Computed values

- Sb4SSe3Te2 [P1], neutral Te-on-Se antisite (site 1 of 3), 30-atom cell, from the pure elements: r2SCAN+rVV10 (remark: doubtful: it includes the strain energy of another functional's geometry) energy of formation 0.3 eV
- BiIr2NbS8 [Pmn21, No. 31]: r2SCAN+D3(BJ) formation energy from the elements -0.7 eV atom⁻¹
- Fe2CoNi [Pmmm, No. 47]: PBEsol a-axis lattice constant 2.475 Å, unit-cell edge length b 3.487 Å, lattice constant c 4.986 Å, calculated density 8.849 g/cm^3, mean NN distance 2.472 Å, min. internuclear distance 2.471 Å
- GeSe2(0 1 0) slab [Fdd2, No. 43], 15.5 Å thick film: LDA mean NN distance 2.364 Å, film thickness (nucleus to nucleus) 14.49 Å, min. internuclear distance 2.347 Å
- RhNiAl2(1 1 0) slab [P4/mmm, No. 123], 6.2 Å thick film: r2SCAN E_surf 1.8 J m-2
- Ag3O4 [P21/c, No. 14]: CHGNet 0.3.0 (machine-learned potential) atomic volume 14 A^3/atom [lab value: volume 12.84 Å³/atom (diffraction)]
- MnFeB2(1 0 0) slab [Pmn21, No. 31], 4.4 Å thick film: MACE-MPA-0 (machine-learned potential) E_surf 2.8 J m-2
- In3GaSe4 [Pm, No. 6], 2D form, 1 monolayer: HSE03 theoretical minimum direct band gap 2.298 eV